Task: estimate the r2SCAN result for RbLaFe4As4 (P4/mmm).
Answer: formation enthalpy -0.56 eV/atom

Q: What does r2SCAN give for Lu6Cu2Sn (Immm)?
A: The formation enthalpy is -0.32 eV/atom.

Q: What does PBE give for CsK (P-6m2)?
A: The formation enthalpy is 0.02 eV/atom.

Task: estimate the PBE result for Mg2PtAgIn2 (F222).
Answer: formation enthalpy -0.32 eV/atom

Task: estimate the r²SCAN+rVV10 result for EuBi2O4 (R-3m).
Answer: formation enthalpy -1.89 eV/atom

Task: estimate the r2SCAN result for CoB (I41/amd).
Answer: formation enthalpy -0.25 eV/atom

Q: What does r2SCAN give for Cs2As4O7 (C2)?
A: The formation enthalpy is -1.46 eV/atom.

Task: estimate the r²SCAN+U result for FeTcF7 (Cm).
Answer: formation enthalpy -2.41 eV/atom

Task: estimate the r²SCAN+rVV10 result for BaCu2HfSe4 (C2/m).
Answer: formation enthalpy -1.27 eV/atom

Task: estimate the r²SCAN+rVV10 result for BaGa2H2 (P-3m1).
Answer: formation enthalpy -0.57 eV/atom

Task: estimate the r2SCAN result for CdSbS2Cl (Pnma).
Answer: formation enthalpy -0.74 eV/atom

Task: estimate the r2SCAN result for K2RhS2 (Immm).
Answer: formation enthalpy -0.98 eV/atom

Task: estimate the r2SCAN result for K2TcBr6 (Fm-3m).
Answer: formation enthalpy -1.28 eV/atom

Q: What does r²SCAN+D4 give for (C12H8Cl)Cl (P-1)?
A: The formation enthalpy is 0.04 eV/atom.

Q: What does r2SCAN give for CsCrICl2 (I4/mcm)?
A: The formation enthalpy is -1.52 eV/atom.

Task: estimate the PBE result for NiPt (Pnma).
Answer: formation enthalpy -0.04 eV/atom
When NiPt (P4/mmm) is measured, the formation enthalpy is -19 kJ/mol (298 K, calorimetry).